- intermetallic Rh4Sn3Pb5 in P-43m, cubic, -1.2% [110] uniaxial strain: DFT-PBEsol (remark: without LO-TO splitting) highest optical phonon frequency at Γ 160 cm-1
- Sn2Si3 in R3m: DFT-PBEsol (remark: without LO-TO splitting) highest optical phonon frequency at Γ 452 cm-1
- MgZn4Se3Te2 in R3m, rhombohedral, -2% equibiaxial strain in (0001): PET-OMat-S (machine-learned potential) (remark: without LO-TO splitting) highest optical phonon frequency at Γ 316 cm-1
- rubidium potassium cadmium arsenide (RbKCd2As2) in P-3m1, trigonal, cell parameters taken from RbKCd2P2: PET-OMAD-S (machine-learned potential) (remark: without LO-TO splitting) highest optical phonon frequency at Γ 233 cm-1
- magnesium mercury tin phosphide (MgHgSn2P4) in I-4, tetragonal, +1.6% uniaxial deformation along [001], cell otherwise fixed: MACE-MPA-0 (machine-learned potential) (remark: without LO-TO splitting) highest optical phonon frequency at Γ 335 cm-1
- lanthanum ditelluride in C2/m, monoclinic, -0.75% [100] uniaxial strain: DFT-PBEsol (remark: without LO-TO splitting) highest optical phonon frequency at Γ 150 cm-1
- intermetallic La2Cu2Sn in Immm, orthorhombic: DFT-PBEsol (remark: without LO-TO splitting) highest optical phonon frequency at Γ 169 cm-1
- ordered In0.5Al0.5Sb in R3m, rhombohedral, +1.6% [11-20] uniaxial strain: PET-OMAD-S (machine-learned potential) (remark: without LO-TO splitting) highest optical phonon frequency at Γ 308 cm-1
- Li5NBr2 in Immm, orthorhombic, under +1.12% shear between [010] and [100]: DFT-PBEsol (remark: without LO-TO splitting) highest optical phonon frequency at Γ 661 cm-1
- barium calcium molybdenum nitride (BaCaMo2N2) in P-4m2, tetragonal: DFT-PBEsol (remark: without LO-TO splitting) highest optical phonon frequency at Γ 476 cm-1
- intermetallic Ti2Rh in I4/mmm, tetragonal, -3.6% equibiaxial strain in (001): DFT-PBEsol (remark: without LO-TO splitting) highest optical phonon frequency at Γ 349 cm-1
- CdGa4P4Se in R3m, rhombohedral: DFT-PBEsol (remark: without LO-TO splitting) highest optical phonon frequency at Γ 367 cm-1
- beryllium zinc telluride (BeZn3Te4) in P-43m, cubic, +3% equibiaxial strain in (001): BLYP+D3(BJ)-ATM (remark: without LO-TO splitting) highest optical phonon frequency at Γ 413 cm-1
- ordered Sn0.125Si0.375Ge0.5 in R3m, rhombohedral: DFT-r2SCAN (remark: without LO-TO splitting) highest optical phonon frequency at Γ 404 cm-1
- ruthenium palladium silicide (RuPdSi2) in Fm-3m, cubic: MACE-MPA-0 (machine-learned potential) (remark: without LO-TO splitting) highest optical phonon frequency at Γ 251 cm-1
- rock-salt TiC in Fm-3m, +1.5% uniaxial strain along [001]: DFT (LDA) (remark: without LO-TO splitting) highest optical phonon frequency at Γ 559 cm-1
- BaLi4As2 in R-3m: DFT-PBEsol (remark: without LO-TO splitting) highest optical phonon frequency at Γ 406 cm-1
- intermetallic VPt5 in Cmmm, orthorhombic: DFT-PBEsol (remark: without LO-TO splitting) highest optical phonon frequency at Γ 220 cm-1
- calcium lanthanum tantalum oxide (Ca2LaTaO6) in R-3, rhombohedral: MACE-MPA-0 (machine-learned potential) (remark: without LO-TO splitting) highest optical phonon frequency at Γ 727 cm-1
- Sc2GeSb2Te7 in P-3m1, trigonal, +1% equibiaxial strain in (0001): rVV10 (remark: without LO-TO splitting) highest optical phonon frequency at Γ 216 cm-1
- beryllium magnesium cadmium telluride (BeMgCd2Te4) in P-42m, tetragonal, +1.6% equibiaxial strain in (001): DFT-r2SCAN (remark: without LO-TO splitting) highest optical phonon frequency at Γ 382 cm-1
- calcium lead tin telluride (CaPb2SnTe4) in P2/m, monoclinic: PET-OMat-S (machine-learned potential) (remark: without LO-TO splitting) highest optical phonon frequency at Γ 157 cm-1
- magnesium silicon nitride in P3m1, trigonal: PET-OMAD-S (machine-learned potential) (remark: without LO-TO splitting) highest optical phonon frequency at Γ 1029 cm-1 [expt.: MgSiN2 (wurtzite-derived orthorhombic, Pna21): highest zone-centre phonon 1026 cm⁻¹ (powder, Raman)]
- intermetallic NiCu2In in P4/mmm, tetragonal: DFT-r2SCAN (remark: without LO-TO splitting) highest optical phonon frequency at Γ 230 cm-1